Simulation summary

Calculations on a substitutional phosphorus impurity at the tellurium site in stannite-type SnHgCu2Te4 (1 in 16) with hybrid DFT (HSE06) yield a calculated maximum bandgap in the neighbourhood of the Fermi energy of 0.412 eV and a calculated highest occupied to lowest unoccupied eigenvalue gap of 0.000 eV.

With GW (G0W0@r2SCAN), we obtain for a neutral oxygen vacancy defect (site 2 of 3) in Ti2ZrO6 (C2) (36-atom cell) (remark: doubtful) a calculated maximum bandgap in the neighbourhood of the Fermi energy of 3.625 eV.

With DFT (PBEsol), we obtain for Ni substituting for Cu in Cu2ZnSiS4 (Pmn21) (1 in 8) (remark: doubtful) a calculated maximum bandgap in the neighbourhood of the Fermi energy of 0.977 eV. In the lab, undoped Cu2ZnSiS4 (orthorhombic, wurtzite-derived, Pmn21) shows a band gap of 2.94 eV.

Calculations on a neutral lithium vacancy defect (site 1 of 3) in VLi3OF5 (P1) (30-atom cell) with hybrid DFT (HSE06) yield a calculated maximum bandgap in the neighbourhood of the Fermi energy of 1.960 eV, a calculated highest occupied to lowest unoccupied eigenvalue gap of 0.265 eV, a total spin magnetic moment of the cell of 2 Bohr magnetons and a largest on-site spin moment of 1.046 Bohr magnetons.

Calculations on Al substituting for Pb (3-fold site) in Pb3O4 (P42/mbc) (1 in 12) with DFT (r2SCAN) yield a calculated maximum bandgap in the neighbourhood of the Fermi energy of 1.372 eV and a calculated highest occupied to lowest unoccupied eigenvalue gap of 0.000 eV. Measurements on undoped Pb3O4 (P42/mbc) find a band gap of 2.1 eV (powder, optical).

With DD-r2SCANH, we obtain for a neutral Zn vacancy (site 2 of 4) in ZnSe (R3m) (32-atom cell) (remark: doubtful: the moment doesn't fit the electron count, so bands are partly filled on this k-mesh) a calculated maximum bandgap in the neighbourhood of the Fermi energy of 2.034 eV, a calculated highest occupied to lowest unoccupied eigenvalue gap of 0.000 eV, a total spin magnetic moment of the cell of 0.750 Bohr magnetons and a largest on-site spin moment of 0.246 Bohr magnetons. In the lab, undoped ZnSe (F-43m) shows a band gap of 2.8 eV (bulk).

Calculations on Ge substituting for B (site 2 of 2) in CuB4O7 (Cmcm) (1 in 16) with DD-RSH-CAM (remark: doubtful) yield a calculated maximum bandgap in the neighbourhood of the Fermi energy of 4.512 eV.

Calculations on HfS3 (P21/m) with HISS+SOC yield a calculated maximum bandgap in the neighbourhood of the Fermi energy of 2.319 eV and a calculated highest occupied to lowest unoccupied eigenvalue gap of 2.319 eV. Measurements on HfS3 (P21/m) find an optical gap of 2.8 eV (ZrSe3 type, optical absorption).

With HISS, we obtain for a substitutional titanium impurity at the zirconium site in ZrSrTeO6 (P312) (1 in 6) a calculated maximum bandgap in the neighbourhood of the Fermi energy of 5.593 eV and a calculated highest occupied to lowest unoccupied eigenvalue gap of 5.593 eV.

Calculations on a substitutional lead impurity at the copper site in CuY3GeSe7 (P63) (1 in 4) with hybrid DFT (HSE06) yield a calculated maximum bandgap in the neighbourhood of the Fermi energy of 1.273 eV and a calculated highest occupied to lowest unoccupied eigenvalue gap of 0.000 eV.

With rMS-RPBEl, we obtain for a substitutional oxygen impurity at the fluorine site in fluorite CaF2 (12.5% O) (remark: doubtful: the cell's symmetry or starting geometry may have kept it from a lower structure) a calculated maximum bandgap in the neighbourhood of the Fermi energy of 6.041 eV and a calculated highest occupied to lowest unoccupied eigenvalue gap of 0.000 eV. Experimentally, undoped CaF2 (Fm-3m) has a band gap of 12.0 eV (approximate value).

With LC-ωPBE, we obtain for Cu2B2S3Se (C2) a calculated maximum bandgap in the neighbourhood of the Fermi energy of 7.332 eV and a calculated highest occupied to lowest unoccupied eigenvalue gap of 7.332 eV.

Calculations on a neutral F vacancy in CdRhF6 (R-3) (32-atom cell) with r2SCAN+D3(BJ) (remark: doubtful) yield a calculated maximum bandgap in the neighbourhood of the Fermi energy of 0.859 eV.

With HISS, we obtain for Zn3Cd4MgO8 (P3m1) a calculated maximum bandgap in the neighbourhood of the Fermi energy of 1.635 eV and a calculated highest occupied to lowest unoccupied eigenvalue gap of 1.635 eV.

With hybrid DFT (HSE06), we obtain for Zn3Cd2S2Se3 (Imm2) a calculated maximum bandgap in the neighbourhood of the Fermi energy of 2.014 eV and a calculated highest occupied to lowest unoccupied eigenvalue gap of 2.014 eV.

With hybrid DFT (HSE06), we obtain for Ag2BeSiS4 (I-4) a calculated maximum bandgap in the neighbourhood of the Fermi energy of 3.417 eV and a calculated highest occupied to lowest unoccupied eigenvalue gap of 3.417 eV.